Q: What does DFT (PBE) give for PbSiGe₂ (space group P1)?
A: The average DOS within approximately ±0.4 eV of the Fermi level is 0.142 states/eV per atom.

Q: What does DFT (r2SCAN) give for a sheet of MnFeBr4 (+2% uniaxial strain in its plane, at right angles to a shortest lattice vector)?
A: The EA is 4.69 eV.

Q: What does DFT (PBEsol) give for RuCu₂Al (space group R-3m) (keeping the AgCu₂Al lattice)?
A: The calculated energy band gap is 0.00 eV.

Q: What does DFT (PBE) give for GaY3N4 (space group P-43m)?
A: The effective mass of electrons is 0.26 m_e.

Q: What does HSE06@PBE give for a 2D form of MoSeTe?
A: The calculated energy band gap is 1.75 eV.

Task: estimate the LAK result for SrSc₂HfO₆ (space group R32).
Answer: calculated energy band gap 3.56 eV

Q: What does DFT (PBE) give for wurtzite CdTe (space group P6₃mc)?
A: The GH is 13.81 GPa, the modulus of elasticity (Hill average) is 36.84 GPa, the C11 is 56.75 GPa, the C12 is 29.88 GPa and the C13 is 23.70 GPa.
In experiments on CdTe (F-43m), the shear modulus is 14.2 GPa and the Young's modulus is 35.9 GPa (ceramic, 298 K, hot pressed).

Task: estimate the DFT-LDA result for rock-salt InN (keeping the HfN lattice).
Answer: bulk modulus B0 306 GPa
Experiment gives InN (rock-salt, Fm-3m) a bulk modulus of 163 GPa (high-pressure phase, zero-pressure value, energy-dispersive XRD).

Q: What does DFT (PBEsol) give for ordered Ge₁.₅Si₁.₅N₄ (space group Pm) (+1% [001] uniaxial strain)?
A: The distance from germanium to the furthest atom in its first coordination sphere is 1.883 angstrom and the mean strain normal to the load axis is -0.289 %.

Task: estimate the MS2 result for a 2D form of HfSnS₂Se₂ (remark: doubtful: it includes the strain energy of another functional's geometry).
Answer: formation energy -0.94 eV/atom

Q: What does DFT (PBEsol) give for ordered Ga₀.₅Al₀.₅N (space group R3m) (R3m ordering, 12% unlike pairs)?
A: The formation energy is -1.01 eV/atom.

Task: estimate the PET-MAD-S 1.6 (machine-learned potential) result for ordered Ga₀.₅Al₁.₅BN₃ (space group P3m1) (remark: without LO-TO splitting).
Answer: highest-frequency Γ mode without LO–TO splitting 1190 cm^-1

Q: What does HSE06@PBE give for HfZrGeSiO8 (space group P-1)?
A: The calculated energy band gap is 3.32 eV.

Task: estimate the DFT (PBE) result for Y2CoC4 (space group Ibam).
Answer: length of lattice vector a 7.442 angstrom, b-axis lattice constant 9.656 angstrom and c-axis lattice parameter 5.054 angstrom

Task: estimate the DFT (PBE) result for PtCu₂ (space group P-3m1) (+1.5% (0001) biaxial strain) (remark: without LO-TO splitting).
Answer: highest-frequency Γ mode without LO–TO splitting 234 cm^-1

Q: What does DFT (r2SCAN) give for Sr₂Co₂VF₁₂ (space group P-1)?
A: The total magnetic moment per atom is 0.29 μB per atom.

Task: estimate the vdW-DF-cx result for TaTiN2 (space group Imm2).
Answer: volume 10.2 Å³/atom

Q: What does PET-OMat-S+D3(BJ) (machine-learned potential) give for Cd₄PTe₂Br (space group Pmm2) (+1.6% [100] uniaxial strain)?
A: The E_strain is 1.016 meV per atom and the tension-positive uniaxial stress is 0.629 GPa.

Task: estimate the PET-MAD-S 1.6 (machine-learned potential) result for BaHfAsBi (space group R3m).
Answer: GH 38.02 GPa, modulus of elasticity (Hill average) 92.86 GPa, C11 98.87 GPa, C12 23.57 GPa, C13 38.23 GPa and C33 104.3 GPa

Q: What does MACE-MPA-0 (machine-learned potential) give for zinc-blende GaN?
A: The Vickers hardness HV from an empirical formula is 14.77 GPa, the aggregate compressional wave velocity VP is 6.901 km s⁻¹, the vt (polycrystal) is 4.054 km s⁻¹ and the elastic-constant Debye temperature TD is 589.7 K.
Experimentally, it has a Knoop hardness of 1830 kgf/mm² (zincblende). Experimentally, GaN (P63mc) has a longitudinal speed of sound of 7.799 km/s (single crystal, average of measured single-crystal elastic constants) and a transverse speed of sound of 4.44 km/s (from the single-crystal elastic constants). Experimentally, GaN (wurtzite, P63mc) has a Debye temperature of 600 K.

Q: What does DFT (r2SCAN) give for ordered Sn₁.₅Si₁.₅N₄ (space group R3) (remark: doubtful)?
A: The formation energy is -0.37 eV/atom.

Q: What does PET-OMat-S (machine-learned potential) give for BaYAgCuO₅ (space group P4mm) (-0.5% (001) biaxial strain)?
A: The volume is 14.0 Å³/atom.

Q: What does DFT (PBEsol) give for 3C-AlN (+1.6% (001) biaxial strain)?
A: The total (electronic + ionic) dielectric constant is 8.6.
Measurements on AlN (F-43m) find a static permittivity of 8.07 (film, from the ellipsometric dielectric function).

Q: What does PET-OMat-S (machine-learned potential) give for ordered K₁.₅Na₀.₅O (space group Pn-3m) (at p = 4 GPa)?
A: The volume is 18.9 Å³/atom.

Task: estimate the DFT (PBE) result for RuVO₃ (space group R3c) (remark: doubtful).
Answer: largest single-site spin moment (m_max) 1.207 Bohr magnetons

Q: What does GFN1-xTB (tight binding) give for ordered AgCl₀.₆I₀.₄ (space group Immm)?
A: The GH is 11.12 GPa, the modulus of elasticity (Hill average) is 31.33 GPa, the polycrystalline Poisson's ratio ν (Hill average) is 0.409, the aggregate compressional wave velocity VP is 3.444 km s⁻¹ and the vt (polycrystal) is 1.354 km s⁻¹.

Task: estimate the r2SCAN+rVV10 result for Ba2HfTiO6 (space group Fm-3m).
Answer: volume 13.5 Å³/atom

Task: estimate the DFT (PBEsol) result for KLaCrO4 (space group Cmcm) (Amm2 order with 78% unlike pairs) (remark: doubtful: it includes the strain energy of another functional's geometry).
Answer: formation energy -2.47 eV/atom

Task: estimate the revPBE result for CoFe (space group Cmmm).
Answer: total magnetic moment per atom 2.17 μB per atom
When Fe0.5Co0.5 (Pm-3m) is measured, the saturation moment per atom is 2.42 μB (magnetization).

Q: What does DFT (PBE) give for Ti12Cd2TlSn (space group P-6m2) (on the lattice of Ti12In2TlSn)?
A: The average DOS within approximately ±0.4 eV of the Fermi level is 1.246 states/eV per atom.

Task: estimate the DFT (PBE) result for Sr₂ZnMoO₆ (space group Fm-3m).
Answer: length of lattice vector a 8.018 angstrom, theoretical density 5.574 g/cm3, mean nearest-neighbour (NN) spacing 2.122 angstrom, shortest Mo–neighbor distance in the first coordination shell 1.923 angstrom and distance from molybdenum to the furthest atom in its first coordination sphere 1.923 angstrom

Q: What does PET-OMat-S+D3(BJ) (machine-learned potential) give for ilmenite-type MgGeO₃?
A: The volume is 9.9 Å³/atom.
Experiment gives it a volume of 9.67 Å³/atom (diffraction).